Simulation summary

crystal & space group & case & experimental value & method & mean atomic volume [Å³ per atom] \\
\hline
Sn2O3 & P21/c & -0.75% biaxial strain parallel to (001) & - & PET-OMAD-S (machine-learned potential) & 13.8 \\
GaO & Imm2 & uniaxial [010] strain of -0.5% & - & DFT-LDA & 14.9 \\
tetragonal AgGaS2 & - & +1.5% biaxial strain parallel to (110) & unstrained AgGaS2 (I-42d): volume 21.15 Å³/atom (diffraction) & HSE & 22.1 \\
Nb2MoPd & P4/mmm & - & - & GGA-PBEsol & 16.3 \\
LaPt2Mg2 & P4/mmm & - & - & MS2 & 21.0 \\
GaAlPAs & R3m & - & - & rSCAN & 21.7 \\
Hf3CuZn2 & P4/mmm & - & - & r²SCAN & 17.3 \\
InAl2N3 & P3m1 & 4.5 GPa & - & DFT-LDA & 11.5 \\
AlGa3N2As2 & P3m1 & - & - & HSE & 16.7 \\
Hf2ZrTiS8 & Pm & - & - & vdW-DF & 23.8 \\
V2Te & P4/nmm & - & - & HSE06+D3(BJ) & 16.4 \\
SrAlGaB2O7 & R3 & - & - & GGA-PBEsol & 14.3 \\
Ga2AlB2As5 & Cm & - & - & r2SCAN+D3(BJ) & 18.6 \\
YRuIrSi2 & I-4m2 & - & - & r2SCAN+SOC & 16.4 \\
Ir2Cu & I4/mmm & - & - & GGA-PBEsol & 13.4 \\
LuZrN2 & R-3m & - & - & r²SCAN & 12.5 \\
BaSrNb2O6 & Fm-3m & - & - & TM & 13.5 \\
AcCuOTe & P4/nmm & -1% biaxial strain in the (001) plane & - & TM & 20.8 \\
AgCuTlInS4 & I-4 & - & - & GGA-PBEsol & 22.7 \\
NaInS2 & P-3m1 & - & NaInS2 (R-3m): volume 20.76 Å³/atom (diffraction) & WC & 21.3 \\
monoclinic AgCNS & - & 12 GPa & AgCNS (C2/c) at ambient pressure: volume 17.71 Å³/atom (diffraction) & PET-MAD-S 1.6+D3(BJ) (machine-learned potential) & 13.5 \\
CuInSiTe3Se & P1 & - & - & PET-OMAD-S (machine-learned potential) & 27.9 \\
WO2Cl2 & Pmc21 & -1% biaxial strain parallel to (100) & - & r2SCAN+rVV10 & 23.1 \\
NbW4 & I4/mmm & - & - & r2SCAN+SOC & 16.3 \\